DFT results

trigonal HfZrSe$_{3}$Te (P3m1, No. 156)
functional: rev-vdW-DF2
heat of formation: -1.29 eV/atom

Cu2Pb3Se2Te3 (R3m)
functional: PBEsol
remark: without LO-TO splitting
highest-frequency Γ mode without LO–TO splitting: 140 cm⁻¹

In2GaBi3 (I-4m2)
functional: PBEsol
elastic constant C$_{33}$: 51.17 GPa
elastic constant C$_{44}$: 19.65 GPa
Poisson's ratio (Hill): 0.324
longitudinal wave velocity of the polycrystalline aggregate: 2.838 km/s
isotropic aggregate V$_{S}$: 1.448 km/s
Debye temperature Θ$_{D}$ from the average sound velocity: 146.6 K

tetragonal Rb$_{2}$MgCl$_{2}$Br$_{2}$ (I4/mmm, No. 139)
functional: LDA
calculated E$_{g}$^dir: 4.074 eV

Nb4Au3 (P6/mmm)
functional: HISS
density of states within about 0.4 eV of the Fermi energy: 0.716 states/eV per atom

ThCr2Si2-type LaCo$_{2}$Si$_{2}$
functional: r2SCAN+rVV10
volume per atom: 15.9 Å³ per atom
experimental value: volume = 16.27 Å³/atom (diffraction)

tetragonal Ti$_{4}$WZn$_{3}$ (P4/mmm, No. 123)
functional: PET-OMat-S (machine-learned potential)
volume per atom: 15.8 Å³ per atom

tetragonal In$_{2}$AlPSb$_{2}$ (I$\bar{4}$m2, No. 119)
functional: LDA
Debye temperature Θ$_{D}$ from the average sound velocity: 256.0 K

tetragonal Fe$_{4}$Cu$_{5}$ (I4/mmm, No. 139)
functional: MACE-MPA-0 (machine-learned potential)
G$_{H}$: 43.62 GPa
Young's modulus (Voigt–Reuss–Hill average): 118.5 GPa
elastic constant C$_{11}$: 193.1 GPa
elastic constant C$_{12}$: 81.73 GPa
elastic constant C$_{13}$: 140.0 GPa
elastic constant C$_{33}$: 164.9 GPa

monoclinic AlIn$_{3}$GeO$_{8}$ (Cm, No. 8)
functional: PBEsol
electron effective mass m*: 0.23 mₑ

LiGePSe (R3m)
functional: revTPSS
remark: doubtful: the gap is so narrow that the bands may be inverted
electron effective mass m*: 0.09 mₑ

Cs2KCo3Se6 (C2/m), +2.4% biaxial strain in the (100) plane
functional: vdW-DF
calculated E$_{g}$^dir: 0.617 eV

ScInN2 (Pmma)
functional: SCAN+rVV10
volume per atom: 14.0 Å³ per atom

TaSiP (P4/nmm)
functional: HSE06
volume per atom: 15.0 Å³ per atom

monoclinic Fr$_{2}$Rb$_{2}$Ag$_{4}$TeSe$_{3}$ (Cm, No. 8)
functional: PET-MAD-S 1.6+D3(BJ) (machine-learned potential)
G$_{H}$: 14.19 GPa
Young's modulus (Voigt–Reuss–Hill average): 36.51 GPa
highest zone-center phonon frequency of the computed cell: 171.6 cm⁻¹
mixing energy relative to FrRbAg$_{2}$Te$_{2}$ and FrRbAg$_{2}$Se$_{2}$ in the P$\bar{3}$m1 structure: 6.255 meV per atom
Poisson's ratio (Hill): 0.286
longitudinal wave velocity of the polycrystalline aggregate: 2.793 km/s

tetragonal NbRuAl$_{2}$ (P4/mmm, No. 123)
functional: HSE06
heat of formation: -0.66 eV/atom

orthorhombic K$_{2}$TaNbO$_{6}$ (Imm2, No. 44), under biaxial strain of +2% in the (010) plane, other dimensions fixed
functional: PBEsol
lowest optical phonon frequency at Γ (imaginary shown as negative): 113.4 cm⁻¹
mean high-frequency relative permittivity: 5.156
directionally averaged long-wavelength refractive index: 2.271
experimental value: KTa0.5Nb0.5O3 (alloy): refractive index = 2.275 (film, at 488 nm)

orthorhombic CdMnSe$_{2}$ (Pmm2, No. 25)
functional: LDA
remark: not the ground state
maximum spin magnetic moment on a single atom: 4.544 Bohr magnetons

monoclinic B$_{2}$Al$_{2}$NAsP$_{2}$ (C2, No. 5)
functional: LDA
remark: doubtful: it includes the strain energy of another functional's geometry
heat of formation: -0.44 eV/atom

TaN (P-62m)
functional: HSEsol
density of states within about 0.2 eV of the Fermi energy: 0.066 states/eV per atom

monoclinic SrScS$_{2}$Cl (C2/m, No. 12)
functional: PBEsol
calculated electronic band gap: 1.76 eV

Sc2HfVO (P4/mmm)
functional: CHGNet 0.3.0 (machine-learned potential)
remark: not the ground state
elastic constant C$_{44}$: 38.02 GPa
Poisson's ratio (Hill): 0.370
longitudinal wave velocity of the polycrystalline aggregate: 5.219 km/s
isotropic aggregate V$_{S}$: 2.368 km/s
Debye temperature Θ$_{D}$ from the average sound velocity: 304.8 K

tetragonal WMo$_{8}$ (I4/mmm, No. 139), +1.2% (100) biaxial strain
functional: PET-MAD-S 1.6 (machine-learned potential)
volume per atom: 16.1 Å³ per atom

orthorhombic NdSeF (Cmme, No. 67), fixed NdTeF cell
functional: PBEsol+U
net magnetic moment μ: 0.00 Bohr magnetons per atom

rhombohedral Ti$_{3}$WC$_{3}$N (R3m, No. 160)
functional: rev-vdW-DF2
remark: doubtful: it includes the strain energy of another functional's geometry
heat of formation: -0.98 eV/atom

orthorhombic VGa (Cmmm, No. 65)
functional: vdW-DF-cx
bulk modulus B$_{0}$: 158 GPa

calcium carbide-II
functional: r2SCAN
D$_{calc}$: 2.196 g/cm^3
⟨d$_{NN}$⟩: 1.692 Å
lattice parameter a: 6.606 Å
b-axis lattice constant: 4.174 Å
cell parameter along the c axis: 7.341 Å
β (conventional cell): 106.7 deg
experimental value: density = 2.17 g/cm³ (II, X-ray density), a = 6.6, b = 4.19, c = 7.31 Å (83 K, on the paper's own axes)

beta-molybdenum diboride (R$\bar{3}$m, No. 166), external pressure of 10 GPa
functional: r2SCAN
lattice parameter a: 2.979 Å
cell parameter along the c axis: 20.71 Å
D$_{calc}$: 7.357 g/cm^3
⟨d$_{NN}$⟩: 1.915 Å
shortest B–neighbor distance in the first coordination shell: 1.721 Å
maximum first-shell B–neighbour separation r$_{max}$: 1.829 Å
experimental value: MoB2 (R-3m) at ambient pressure: a = 3.015, c = 20.971 Å; MoB2 (rhomb, R-3m) at ambient pressure: density = 7.12 g/cm³

hexagonal IrCuAl$_{2}$ (P$\bar{6}$m2, No. 187)
functional: r2SCAN
remark: without LO-TO splitting
highest-frequency Γ mode without LO–TO splitting: 352 cm⁻¹

rhombohedral InB$_{4}$NAs$_{4}$ (R3m, No. 160)
functional: LDA
heat of formation: -0.11 eV/atom

tetragonal Co$_{2}$RuAl$_{3}$ (P4/mmm, No. 123)
functional: HSE06
calculated electronic band gap: 0.00 eV

monoclinic CoFI (P2$_{1}$/m, No. 11)
functional: BEEF-vdW
lowest optical phonon frequency at Γ (imaginary shown as negative): 42.16 cm⁻¹